Computed values

At the rVV10 level, C31H19N3 [Cc] (-1% biaxial strain in the (001) plane) shows an electron band mass of 6.67 m_0.
According to r²SCAN+D3(BJ), Ni$_{5}$AlSe$_{2}$ [#139] (+2.25% biaxial strain in the (001) plane, other dimensions held) has an average distance from each atom to its closest neighbor of 2.354 angstrom, a min. Al–1NN distance of 2.488 angstrom and a distance from aluminum to the furthest atom in its first coordination sphere of 2.558 angstrom.
At the GGA-PBEsol level, AgC$_{5}$N$_{6}$H$_{3}$ [#14] (+2.4% uniaxial strain along [001]) shows a strain energy E$_{s}$ of 0.680 meV/atom and a uniaxial stress σ (positive in tension) of 0.737 GPa.
According to HSEsol, CsNaTlBi [R3m] has a theoretical E$_{g}$ (direct) of 1.083 eV and a hole effective mass (harmonic mean over directions) of 0.420 m_0.
At the HSE06+D3 level, C$_{6}$H$_{6}$N$_{2}$O$_{2}$ [#33] shows a lattice parameter along the a axis of 13.28 angstrom, a b lattice parameter of 11.70 angstrom, a density of 1.558 g/cm^3, an average distance from each atom to its closest neighbor of 1.135 angstrom, a min. N–1NN distance of 1.015 angstrom and a distance from nitrogen to the furthest atom in its first coordination sphere of 1.350 angstrom. When it is measured, a = 13.467, b = 11.722, c = 3.737 Å (100 K, diffraction, on the paper's own axes).
According to PET-OMat-S+D3(BJ) (machine-learned potential), C$_{4}$H$_{10}$N$_{12}$O$_{8}$ [#15] (at 6 GPa) has a volume per atom of 8.2 Å3/atom. When C4H10N12O8 (C2/c) at ambient pressure is measured, the volume is 10.27 Å³/atom (296 K, diffraction).
According to r²SCAN, CuZn$_{2}$GaTe$_{4}$ [#121] has a lattice parameter along the a axis of 6.075 angstrom, a lattice constant c of 12.12 angstrom, a density of 5.753 g/cm^3 and an average distance from each atom to its closest neighbor of 2.604 angstrom.
At the rev-vdW-DF2 level, VSn$_{3}$S$_{8}$ [#156] shows a formation energy of -0.58 eV/atom.